Calculated properties

1. TiWSi<sub>2</sub> (No. 26), under uniaxial strain of +0.75% in the [010] direction: PET-OMat-S (machine-learned potential) average volume per atom 14.5 A^3/atom
2. α′-CoFe: DFT (LDA) average volume per atom 10.6 A^3/atom [experiment: volume = 11.66 Å³/atom (diffraction)]